Relaxed structures from a DFT study of Ir on Ta's site in Ta3N5 (Cmcm)

They can include metastable forms and reference structures, such as a clean host or a free molecule. Learned potentials proposed many of the starting structures, and made any amorphous part.

A periodic cell (IrN50Ta29, charge +2), relaxed in r2SCAN with forces of up to 1.14 eV/Å left:
80
Lattice="0 -10.2616 0 0 0 10.2984 -9.6807 -5.1308 0" pbc="T T T"
Ta -7.736 -11.613 0.6
Ta -3.871 -11.63 0.592
Ta -9.618 -6.472 0.597
Ta -5.753 -6.494 0.598
N -5.807 -12.233 0.746
Ta -1.916 -6.507 0.67
N -1.901 -1.963 0.733
N -9.663 -12.233 0.757
N -7.7 -7.092 0.752
N -3.841 -7.114 0.779
N -9.656 -14.903 1.216
N -7.704 -9.755 1.206
N -3.853 -9.785 1.22
N -5.839 -4.656 1.208
N -1.979 -4.634 1.23
Ta -1.985 -3.089 2.539
N -3.877 -2.446 2.542
Ta -9.665 -13.415 2.614
N -7.754 -12.692 2.578
Ta -3.814 -8.291 2.617
Ta -7.648 -8.246 2.563
N -5.738 -7.606 2.597
N -9.651 -7.493 2.555
N -1.904 -7.537 2.574
Ta -5.836 -3.125 2.551
N -7.745 -9.74 3.929
N -5.72 -4.665 3.901
N -1.839 -4.601 3.888
N -3.717 -9.807 3.956
N -0.05 -9.764 3.986
N -5.809 -12.256 4.35
Ta -9.648 -6.553 4.292
N -9.673 -12.163 4.409
N -7.687 -7.037 4.363
Ta -1.877 -6.402 4.445
N -1.945 -1.998 4.373
Ta -3.891 -11.663 4.514
Ta -7.721 -11.62 4.548
N -3.774 -7.19 4.496
Ta -5.733 -6.484 4.524
Ir -0.16 -8.686 5.728
Ta -3.974 -8.939 5.829
Ta -7.777 -8.836 5.753
Ta -5.839 -3.756 5.759
Ta -1.93 -3.689 5.782
N -7.718 -13.357 5.877
N -5.82 -8.363 5.92
N -9.668 -8.001 5.891
N -3.849 -3.186 5.893
N -4.177 -10.82 6.346
N -1.752 -9.668 6.305
N -1.92 -5.625 6.312
N -7.798 -10.677 6.377
N -5.822 -5.632 6.351
N -0.896 -10.522 6.589
N -3.742 -7.835 7.587
N -5.806 -13.003 7.707
Ta -7.749 -12.26 7.655
Ta -3.913 -12.294 7.694
N -7.725 -7.748 7.723
N -0.027 -7.725 7.706
Ta -5.772 -7.129 7.723
N -1.945 -2.762 7.732
Ta -1.865 -6.964 7.804
Ta -0.017 -2.01 7.84
N -9.589 -5.569 9.031
N -3.792 -10.75 9.053
N -7.717 -10.721 9.06
N -5.733 -5.616 9.063
N -1.862 -5.572 9.108
N -7.743 -13.386 9.504
N -9.656 -8.267 9.498
N -5.737 -8.299 9.486
N -3.882 -3.161 9.546
Ta -7.678 -8.886 9.65
N -1.913 -8.253 9.557
Ta -9.66 -13.96 9.688
Ta -3.807 -8.907 9.688
Ta -5.822 -3.75 9.669
Ta -1.965 -3.702 9.711

A periodic cell (IrN50Ta29, charge +2), relaxed in r2SCAN with forces of up to 0.15 eV/Å left:
80
Lattice="0 -10.2616 0 0 0 10.2984 -9.6807 -5.1308 0" pbc="T T T"
Ta -7.727 -11.625 0.604
Ta -3.875 -11.625 0.594
Ta -9.673 -6.484 0.615
Ta -5.79 -6.496 0.59
Ta -1.945 -6.493 0.608
N -9.679 -12.216 0.734
N -5.807 -12.233 0.744
N -7.737 -7.095 0.743
N -3.869 -7.104 0.742
N -1.935 -1.963 0.742
N -7.728 -9.767 1.203
N -3.863 -9.778 1.202
N -5.811 -4.649 1.201
N -1.951 -4.635 1.201
N -9.664 -14.905 1.255
Ta -7.722 -8.239 2.534
Ta -0.002 -8.203 2.501
Ta -1.97 -3.113 2.539
N -7.748 -12.684 2.553
Ta -3.867 -8.258 2.562
N -5.789 -7.569 2.562
N -1.935 -7.54 2.551
Ta -5.823 -3.129 2.554
N -3.89 -2.441 2.561
N 0 -2.421 2.561
N -7.74 -9.771 3.905
N -3.858 -9.794 3.906
N -5.811 -4.666 3.904
N -1.927 -4.64 3.901
N -0.03 -9.769 3.983
N -5.841 -12.265 4.404
N -9.679 -12.227 4.365
N -7.727 -7.119 4.375
N -3.842 -7.136 4.409
N -1.958 -1.983 4.377
Ta -7.765 -11.598 4.497
Ta -3.899 -11.638 4.508
Ta -9.679 -6.642 4.489
Ta -5.779 -6.514 4.5
Ta -1.911 -6.468 4.494
Ir -9.675 -14.055 5.679
Ta -7.734 -8.891 5.766
Ta -3.875 -8.907 5.766
Ta -5.797 -3.782 5.754
Ta -1.948 -3.769 5.773
N -7.857 -13.488 5.903
N -1.812 -8.354 5.898
N -5.791 -8.335 5.898
N -3.884 -3.207 5.896
N 0.001 -3.114 5.878
N -7.759 -10.753 6.345
N -3.879 -10.764 6.349
N -9.652 -5.585 6.324
N -5.819 -5.636 6.345
N -1.929 -5.626 6.343
N -5.839 -12.973 7.666
Ta -3.877 -12.281 7.713
Ta -7.757 -12.246 7.74
N -7.739 -7.803 7.69
N -3.826 -7.842 7.662
Ta -5.771 -7.151 7.706
Ta -9.661 -7.119 7.741
Ta -1.882 -7.112 7.745
N -1.934 -2.681 7.689
N -9.67 -12.926 7.764
N -5.787 -5.616 9.048
N -7.74 -10.729 9.058
N -3.875 -10.747 9.051
N -1.924 -5.595 9.057
N -0.003 -0.466 9.068
N -7.736 -13.409 9.539
N -9.674 -8.269 9.512
N -5.795 -8.29 9.503
N -1.934 -8.277 9.535
N -3.878 -3.159 9.508
Ta -9.677 -14.003 9.646
Ta -7.737 -8.872 9.667
Ta -3.864 -8.894 9.662
Ta -5.811 -3.764 9.658
Ta -1.94 -3.739 9.663

A periodic cell (IrN50Ta29, charge +2, atomic moments summing to 1.6 μB), relaxed in r2SCAN with forces of up to 1.04 eV/Å left:
80
Lattice="0 -10.2616 0 0 0 10.2984 -9.6807 -5.1308 0" pbc="T T T"
Ta -7.735 -11.599 0.602
Ta -3.877 -11.63 0.595
Ta -9.629 -6.487 0.606
Ta -5.755 -6.497 0.596
N -5.811 -12.232 0.748
Ta -1.913 -6.501 0.667
N -1.907 -1.957 0.736
N -9.659 -12.225 0.763
N -7.706 -7.092 0.756
N -3.839 -7.109 0.781
N -9.648 -14.903 1.218
N -3.841 -9.782 1.214
N -7.718 -9.746 1.213
N -5.838 -4.657 1.212
N -1.961 -4.627 1.226
Ta -1.97 -3.075 2.548
N -3.882 -2.445 2.543
Ta -9.651 -13.405 2.596
N -7.747 -12.674 2.582
Ta -3.824 -8.286 2.613
Ta -7.672 -8.228 2.579
N -5.746 -7.599 2.605
N -9.664 -7.463 2.588
N -1.897 -7.536 2.574
Ta -5.832 -3.132 2.554
N -3.767 -9.817 3.933
N -7.747 -9.737 3.928
N -5.734 -4.676 3.91
N -1.867 -4.601 3.883
N -9.678 -14.857 3.993
N -5.813 -12.262 4.358
N -9.672 -12.194 4.435
N -7.706 -7.032 4.381
Ta -9.672 -6.506 4.38
Ta -1.886 -6.396 4.435
N -1.96 -2.016 4.377
Ta -3.898 -11.67 4.506
Ta -7.705 -11.609 4.536
N -3.763 -7.198 4.495
Ta -5.736 -6.509 4.541
Ta -5.839 -3.77 5.75
Ta -3.879 -8.982 5.832
Ta -7.747 -8.836 5.768
Ir -0.12 -8.667 5.761
Ta -1.927 -3.695 5.786
N -7.73 -13.365 5.885
N -5.796 -8.353 5.926
N -9.666 -8.045 5.904
N -3.858 -3.203 5.904
N -1.817 -9.647 6.241
N -4.185 -10.83 6.346
N -1.899 -5.639 6.309
N -7.774 -10.688 6.373
N -0.847 -10.529 6.375
N -5.812 -5.631 6.363
N -3.74 -7.818 7.607
N -5.812 -12.992 7.711
Ta -7.724 -12.258 7.668
Ta -3.915 -12.295 7.699
N -0.025 -7.766 7.657
N -7.727 -7.745 7.726
Ta -5.764 -7.147 7.707
N -1.944 -2.731 7.724
Ta -1.876 -6.979 7.809
Ta -0.025 -2.002 7.823
N -9.629 -5.57 9.035
N -7.729 -10.717 9.063
N -3.809 -10.747 9.055
N -5.749 -5.62 9.067
N -1.869 -5.57 9.101
N -7.749 -13.389 9.501
N -9.662 -8.258 9.497
N -5.74 -8.3 9.492
N -3.883 -3.167 9.542
N -1.901 -8.25 9.559
Ta -9.658 -13.977 9.7
Ta -7.686 -8.876 9.656
Ta -3.808 -8.902 9.686
Ta -5.825 -3.761 9.672
Ta -1.962 -3.706 9.713

A periodic cell (IrN100Ta59, charge -2), relaxed in r2SCAN:
160
Lattice="5.8084 -5.1308 10.2984 5.8084 -5.1308 -10.2984 13.553 5.1308 0" pbc="T T T"
Ta 15.492 -1.36 -9.678
N 13.558 -1.968 -9.541
N 5.811 -4.627 -9.087
Ta 9.687 -3.103 -7.73
Ta 13.563 -3.108 -7.73
N 11.628 -2.43 -7.734
N 15.5 -2.424 -7.722
N 5.806 -4.614 -6.486
N 9.696 -4.65 -6.39
N 13.557 -4.648 -6.381
N 15.48 0.48 -6.383
N 9.707 -1.968 -5.928
N 13.561 -1.974 -5.919
N 17.447 -1.939 -5.896
N 21.276 -1.934 -5.897
Ta 9.67 -6.495 -5.776
Ta 7.755 -1.396 -5.751
Ta 11.626 -1.372 -5.762
Ta 15.502 -1.366 -5.77
Ta 19.362 -1.223 -5.662
Ir 5.808 -3.709 -4.589
Ta 9.689 -3.771 -4.539
Ta 13.561 -3.757 -4.537
Ta 17.441 -3.752 -4.525
Ta 15.483 1.359 -4.535
N 3.813 -3.17 -4.407
N 7.805 -3.169 -4.412
N 15.494 -3.159 -4.391
N 19.361 -3.181 -4.376
N 11.637 -3.142 -4.39
N 13.534 1.988 -4.388
N 9.691 -5.619 -3.931
N 13.554 -5.612 -3.929
N 7.776 -0.486 -3.913
N 11.622 -0.477 -3.919
N 15.477 -0.49 -3.924
N 19.362 -0.479 -3.831
N 11.618 -7.825 -2.581
Ta 9.677 -7.145 -2.581
Ta 13.557 -7.147 -2.578
N 5.81 -2.696 -2.586
N 9.7 -2.706 -2.57
N 13.561 -2.71 -2.57
N 17.417 -2.713 -2.564
N 21.305 -2.71 -2.566
Ta 3.884 -2.056 -2.616
Ta 7.739 -2.054 -2.617
Ta 11.623 -2.021 -2.576
Ta 15.497 -2.017 -2.575
Ta 19.362 -1.978 -2.599
N 11.609 2.43 -2.57
N 15.471 2.426 -2.568
Ta 13.554 3.114 -2.572
N 9.678 -5.607 -1.233
N 13.565 -5.608 -1.233
N 17.433 -5.612 -1.228
N 21.298 -5.61 -1.225
N 3.873 -0.49 -1.235
N 7.748 -0.491 -1.235
N 11.621 -0.48 -1.221
N 15.486 -0.478 -1.223
N 19.359 -0.484 -1.188
N 9.679 -8.283 -0.76
N 13.557 -8.288 -0.767
N 3.871 -3.163 -0.768
N 7.747 -3.163 -0.768
N 11.623 -3.158 -0.754
N 15.49 -3.154 -0.751
N 9.68 1.971 -0.759
N 13.547 1.975 -0.754
N 19.359 -3.159 -0.741
Ta 11.615 -8.887 -0.621
Ta 5.808 -3.764 -0.64
Ta 9.683 -3.757 -0.625
Ta 13.559 -3.758 -0.62
Ta 17.435 -3.753 -0.623
Ta 21.286 -3.75 -0.623
Ta 7.747 1.356 -0.628
Ta 11.617 1.373 -0.612
Ta 15.486 1.378 -0.617
Ta 9.684 -6.496 0.615
Ta 13.556 -6.498 0.615
Ta 17.43 -6.497 0.615
Ta 3.871 -1.367 0.601
Ta 7.744 -1.37 0.6
Ta 11.616 -1.362 0.623
Ta 15.484 -1.356 0.622
Ta 19.357 -1.359 0.633
Ta 13.552 3.778 0.631
N 11.619 -7.08 0.733
N 15.496 -7.099 0.753
N 5.807 -1.965 0.757
N 9.681 -1.968 0.762
N 13.551 -1.966 0.767
N 17.418 -1.965 0.767
N 21.295 -1.965 0.763
N 11.617 3.169 0.76
N 15.488 3.168 0.756
N 5.804 -4.638 1.236
N 9.682 -4.644 1.223
N 13.556 -4.646 1.225
N 17.42 -4.649 1.228
N 21.3 -4.643 1.227
N 3.87 0.485 1.217
N 7.749 0.481 1.22
N 11.618 0.489 1.232
N 15.479 0.493 1.231
Ta 11.617 -8.213 2.589
N 9.675 -7.528 2.573
N 13.564 -7.527 2.571
Ta 5.797 -3.106 2.57
Ta 9.673 -3.119 2.578
Ta 13.549 -3.12 2.581
Ta 17.417 -3.114 2.575
Ta 21.292 -3.103 2.575
N 3.865 -2.423 2.579
N 7.744 -2.431 2.574
N 11.615 -2.435 2.577
N 15.482 -2.428 2.576
N 19.352 -2.438 2.577
Ta 11.643 2.039 2.589
Ta 15.461 2.042 2.587
N 13.553 2.704 2.562
N 9.663 -4.654 3.93
N 13.568 -4.653 3.931
N 5.798 -4.643 3.924
N 17.428 -4.646 3.927
N 11.62 0.494 3.926
N 15.482 0.498 3.926
N 11.619 -7.044 4.41
N 5.809 -1.966 4.389
N 9.681 -1.966 4.388
N 13.549 -1.962 4.388
N 17.413 -1.961 4.382
N 21.274 -1.966 4.375
Ta 9.673 -6.525 4.549
Ta 7.741 -1.368 4.527
Ta 11.614 -1.36 4.532
Ta 15.483 -1.355 4.533
Ta 19.353 -1.366 4.537
Ta 5.805 -3.757 5.762
Ta 9.679 -3.773 5.76
Ta 13.558 -3.773 5.761
Ta 17.424 -3.758 5.766
Ta 15.475 1.383 5.775
N 3.871 -3.16 5.904
N 7.747 -3.161 5.908
N 11.619 -3.169 5.908
N 15.486 -3.153 5.909
N 9.66 -5.617 6.386
N 11.614 -0.483 6.372
N 15.491 -0.477 6.375
N 19.36 -0.475 6.378
N 9.683 -2.695 7.72
N 13.554 -2.698 7.724
Ta 11.621 -2.018 7.722
Ta 15.49 -2.013 7.726
N 19.356 -0.478 9.07
N 11.62 -3.164 9.533
Ta 9.683 -3.774 9.668

A periodic cell (IrN100Ta59), relaxed in r2SCAN with forces of up to 0.12 eV/Å left:
160
Lattice="5.8084 -5.1308 10.2984 5.8084 -5.1308 -10.2984 13.553 5.1308 0" pbc="T T T"
Ta 15.489 -1.367 -9.676
N 13.552 -1.969 -9.53
N 5.805 -4.644 -9.049
Ta 9.675 -3.113 -7.718
Ta 13.546 -3.113 -7.717
N 11.61 -2.434 -7.718
N 15.486 -2.434 -7.72
N 9.658 -4.652 -6.37
N 13.547 -4.653 -6.369
N 5.807 -4.639 -6.361
N 15.51 0.477 -6.37
N 9.669 -1.984 -5.893
N 13.546 -1.974 -5.9
N 17.418 -1.979 -5.906
N 21.302 -1.979 -5.906
Ta 9.683 -6.506 -5.768
Ta 7.74 -1.363 -5.766
Ta 11.607 -1.379 -5.761
Ta 15.486 -1.376 -5.767
Ta 19.36 -1.441 -5.715
Ir 5.809 -3.762 -4.663
Ta 9.646 -3.774 -4.518
Ta 13.539 -3.768 -4.525
Ta 17.411 -3.773 -4.522
Ta 15.522 1.355 -4.519
N 3.932 -3.179 -4.37
N 7.685 -3.178 -4.369
N 11.597 -3.182 -4.385
N 15.48 -3.171 -4.385
N 19.361 -3.172 -4.409
N 13.572 1.946 -4.381
N 9.677 -5.623 -3.924
N 13.548 -5.62 -3.92
N 7.759 -0.486 -3.922
N 11.62 -0.493 -3.921
N 15.495 -0.492 -3.923
N 19.364 -0.509 -3.937
N 11.618 -7.843 -2.566
Ta 9.679 -7.157 -2.57
Ta 13.556 -7.155 -2.571
N 9.665 -2.707 -2.584
N 13.546 -2.706 -2.573
N 17.423 -2.702 -2.578
N 21.299 -2.704 -2.579
Ta 3.904 -2.017 -2.565
Ta 7.72 -2.016 -2.566
Ta 11.609 -2.028 -2.576
Ta 15.494 -2.025 -2.57
Ta 19.364 -1.974 -2.594
N 11.625 2.423 -2.571
N 15.504 2.423 -2.583
Ta 13.57 3.101 -2.571
N 5.809 -2.677 -2.529
N 9.673 -5.613 -1.226
N 13.562 -5.612 -1.226
N 17.434 -5.615 -1.223
N 21.295 -5.618 -1.222
N 3.882 -0.482 -1.214
N 7.742 -0.481 -1.214
N 11.617 -0.485 -1.225
N 15.493 -0.486 -1.223
N 19.362 -0.476 -1.215
N 9.678 -8.295 -0.758
N 13.553 -8.293 -0.755
N 11.613 -3.16 -0.76
N 15.491 -3.162 -0.758
N 19.362 -3.156 -0.759
N 9.685 1.967 -0.754
N 13.559 1.973 -0.753
N 3.868 -3.156 -0.741
N 7.749 -3.154 -0.742
Ta 11.615 -8.894 -0.619
Ta 5.809 -3.752 -0.638
Ta 9.675 -3.759 -0.618
Ta 13.552 -3.757 -0.619
Ta 17.435 -3.759 -0.62
Ta 21.287 -3.762 -0.621
Ta 7.746 1.367 -0.61
Ta 11.621 1.365 -0.616
Ta 15.494 1.366 -0.616
Ta 9.671 -6.494 0.611
Ta 13.564 -6.492 0.612
Ta 17.428 -6.496 0.62
Ta 3.875 -1.369 0.628
Ta 7.744 -1.368 0.628
Ta 11.618 -1.37 0.618
Ta 15.492 -1.372 0.619
Ta 19.361 -1.365 0.625
Ta 13.554 3.757 0.63
N 11.617 -7.09 0.747
N 15.491 -7.099 0.764
N 5.809 -1.964 0.771
N 9.683 -1.97 0.768
N 13.555 -1.972 0.764
N 17.427 -1.972 0.768
N 21.297 -1.971 0.763
N 11.617 3.16 0.767
N 15.489 3.161 0.769
N 5.807 -4.651 1.236
N 9.675 -4.648 1.227
N 13.552 -4.646 1.227
N 17.429 -4.647 1.228
N 21.294 -4.648 1.228
N 3.868 0.485 1.234
N 7.744 0.485 1.235
N 11.618 0.48 1.227
N 15.491 0.479 1.228
Ta 11.613 -8.199 2.528
N 9.682 -7.552 2.572
N 13.551 -7.549 2.572
Ta 5.808 -3.122 2.573
Ta 9.68 -3.111 2.578
Ta 13.552 -3.11 2.578
Ta 17.426 -3.117 2.579
Ta 21.295 -3.117 2.578
N 3.874 -2.438 2.578
N 7.747 -2.435 2.58
N 11.62 -2.429 2.578
N 15.493 -2.433 2.579
N 19.368 -2.439 2.584
Ta 11.611 2.013 2.576
Ta 15.487 2.012 2.575
N 13.552 2.69 2.579
N 5.82 -4.66 3.932
N 17.419 -4.657 3.928
N 9.689 -4.648 3.928
N 13.548 -4.647 3.927
N 11.611 0.477 3.93
N 15.497 0.475 3.928
N 11.617 -7.09 4.382
N 5.808 -1.978 4.395
N 9.681 -1.973 4.393
N 13.557 -1.972 4.394
N 17.434 -1.98 4.398
N 21.309 -1.987 4.404
Ta 9.685 -6.496 4.533
Ta 7.743 -1.374 4.535
Ta 11.618 -1.374 4.534
Ta 15.496 -1.376 4.535
Ta 19.372 -1.381 4.54
Ta 5.814 -3.773 5.77
Ta 9.684 -3.765 5.774
Ta 13.559 -3.763 5.774
Ta 17.436 -3.77 5.771
Ta 15.502 1.356 5.774
N 3.88 -3.172 5.914
N 7.747 -3.166 5.916
N 11.62 -3.165 5.917
N 15.496 -3.165 5.915
N 9.671 -5.618 6.377
N 11.613 -0.489 6.38
N 15.502 -0.491 6.381
N 19.367 -0.496 6.383
N 9.682 -2.704 7.73
N 13.557 -2.704 7.729
Ta 11.623 -2.024 7.732
Ta 15.499 -2.027 7.731
N 19.367 -0.487 9.088
N 11.618 -3.161 9.544
Ta 9.681 -3.764 9.687

A periodic cell (IrN100Ta59, charge +2), relaxed in r2SCAN with forces of up to 0.53 eV/Å left:
160
Lattice="5.8084 -5.1308 10.2984 5.8084 -5.1308 -10.2984 13.553 5.1308 0" pbc="T T T"
Ta 15.495 -1.364 -9.689
N 13.558 -1.948 -9.542
N 5.817 -4.654 -9.057
Ta 9.665 -3.104 -7.706
Ta 13.523 -3.12 -7.74
N 15.473 -2.451 -7.744
N 11.604 -2.421 -7.738
N 13.539 -4.659 -6.381
N 9.697 -4.637 -6.369
N 5.726 -4.62 -6.291
N 15.607 0.463 -6.339
Ta 19.345 -1.419 -6.009
N 9.687 -1.959 -5.917
N 13.528 -1.994 -5.937
N 17.391 -1.962 -5.934
N 21.309 -1.906 -5.936
Ta 11.609 -1.369 -5.766
Ta 15.445 -1.393 -5.771
Ta 9.689 -6.471 -5.745
Ta 7.758 -1.36 -5.734
Ir 5.618 -3.542 -4.552
Ta 13.529 -3.769 -4.537
Ta 9.64 -3.738 -4.521
Ta 17.427 -3.698 -4.526
Ta 15.386 1.324 -4.462
N 15.491 -3.186 -4.395
N 7.743 -3.106 -4.396
N 11.61 -3.145 -4.393
N 19.354 -2.857 -4.402
N 13.543 1.899 -4.376
N 17.587 0.589 -3.955
N 9.661 -5.602 -3.918
N 13.538 -5.615 -3.919
N 15.176 -0.559 -3.938
N 11.584 -0.476 -3.923
N 7.779 -0.439 -3.907
N 18.445 -0.245 -3.674
N 15.606 2.433 -2.697
N 11.609 -7.835 -2.572
Ta 9.669 -7.133 -2.565
Ta 13.547 -7.138 -2.568
N 9.687 -2.691 -2.571
N 13.538 -2.749 -2.567
N 21.27 -2.651 -2.554
N 5.763 -2.603 -2.581
Ta 7.739 -2.005 -2.624
Ta 11.61 -2.017 -2.584
Ta 15.435 -2.035 -2.577
N 11.641 2.491 -2.583
Ta 13.578 3.126 -2.577
N 17.389 -2.747 -2.548
Ta 3.926 -1.837 -2.477
Ta 19.304 -2.023 -2.429
N 9.685 -5.6 -1.221
N 13.536 -5.612 -1.209
N 17.395 -5.597 -1.213
N 21.316 -5.584 -1.216
N 7.744 -0.459 -1.231
N 11.651 -0.466 -1.237
N 15.557 -0.487 -1.234
N 19.428 -0.457 -1.241
N 3.907 -0.436 -1.182
N 9.681 -8.285 -0.758
N 13.551 -8.281 -0.754
N 7.736 -3.136 -0.783
N 11.608 -3.139 -0.751
N 19.346 -3.148 -0.77
N 9.699 1.987 -0.779
N 13.605 1.981 -0.805
N 15.467 -3.15 -0.724
N 3.881 -3.132 -0.729
Ta 11.627 -8.862 -0.599
Ta 13.53 -3.764 -0.602
Ta 17.378 -3.763 -0.598
Ta 5.82 -3.721 -0.609
Ta 9.672 -3.741 -0.623
Ta 21.322 -3.743 -0.595
Ta 7.751 1.389 -0.637
Ta 11.638 1.385 -0.643
Ta 15.537 1.353 -0.613
Ta 9.683 -6.473 0.617
Ta 13.529 -6.485 0.645
Ta 17.431 -6.484 0.637
Ta 11.631 -1.355 0.607
Ta 15.5 -1.376 0.626
Ta 7.747 -1.343 0.591
Ta 13.566 3.779 0.568
Ta 3.878 -1.362 0.675
Ta 19.384 -1.36 0.666
N 11.605 -7.109 0.766
N 15.478 -7.095 0.764
N 5.817 -1.971 0.768
N 13.561 -1.952 0.772
N 17.446 -1.96 0.784
N 21.308 -1.971 0.777
N 9.682 -1.946 0.751
N 11.636 3.172 0.751
N 15.494 3.176 0.778
N 5.811 -4.638 1.218
N 9.675 -4.622 1.226
N 13.525 -4.637 1.244
N 17.423 -4.636 1.247
N 21.296 -4.644 1.241
N 3.864 0.497 1.242
N 7.734 0.497 1.211
N 11.618 0.502 1.205
N 15.505 0.497 1.216
Ta 11.615 -8.282 2.618
N 13.533 -7.558 2.596
N 9.688 -7.538 2.581
Ta 5.846 -3.112 2.588
Ta 9.692 -3.067 2.554
Ta 13.551 -3.091 2.593
Ta 17.429 -3.092 2.598
Ta 21.338 -3.145 2.616
N 3.894 -2.438 2.571
N 7.753 -2.411 2.581
N 11.624 -2.396 2.578
N 15.502 -2.406 2.592
N 19.405 -2.418 2.599
Ta 11.558 2.006 2.557
Ta 15.543 2.021 2.572
N 13.551 2.737 2.579
N 5.871 -4.66 3.924
N 9.696 -4.604 3.9
N 13.559 -4.623 3.939
N 17.419 -4.631 3.935
N 11.621 0.505 3.923
N 15.479 0.533 3.939
N 11.605 -7.024 4.426
Ta 9.706 -6.417 4.431
N 5.808 -1.992 4.401
N 9.687 -1.983 4.418
N 13.561 -1.929 4.392
N 17.452 -1.933 4.409
N 21.368 -2.06 4.505
Ta 7.746 -1.368 4.536
Ta 19.402 -1.367 4.531
Ta 11.63 -1.334 4.546
Ta 15.496 -1.323 4.546
Ta 5.811 -3.755 5.783
Ta 17.388 -3.765 5.77
Ta 9.684 -3.732 5.793
Ta 13.555 -3.732 5.763
Ta 15.47 1.448 5.785
N 3.852 -3.159 5.92
N 7.742 -3.168 5.922
N 11.62 -3.144 5.923
N 15.488 -3.107 5.917
N 9.65 -5.652 6.316
N 19.374 -0.496 6.365
N 11.684 -0.437 6.377
N 15.428 -0.414 6.381
N 9.68 -2.695 7.726
N 13.558 -2.651 7.732
Ta 11.629 -1.983 7.724
Ta 15.494 -1.972 7.725
N 19.393 -0.464 9.059
N 11.621 -3.134 9.538
Ta 9.689 -3.684 9.727
